Calculated properties

Task: estimate the r²SCAN+U and HSE06 result for WO2F (No. 15).
Answer: electronic permittivity 7.22, ionic permittivity 16.8, refractive index 2.69, birefringence 1.152, reflectance below the gap 0.209 and electronic polarisability 9.53 Å³ per formula unit

Task: estimate the r²SCAN+U shifted to the HSE06 gap result for Co3O2F4 (No. 14).
Answer: electronic permittivity 4.37, refractive index at 589 nm 2.36 and birefringence at 589 nm 0.522

Task: estimate the DFT-HSE06 result for ytterbium phosphate (YbPO4) (No. 141).
Answer: electronic permittivity 3.09, refractive index 1.76, birefringence 0.090, reflectance below the gap 0.075 and electronic polarisability 6.81 Å³ per formula unit
In the lab, it shows a refractive index of 1.676 (at 589 nm, in the basal plane).

Q: What does r²SCAN with independent particles and G0W0's gap give for delafossite CuAlO2 (R-3m) (on the r2SCAN structure)?
A: The electronic permittivity is 4.62.
In the lab, it shows an electronic permittivity of 5.1 (single crystal, in the basal plane, fit to refractive-index dispersion from interference fringes).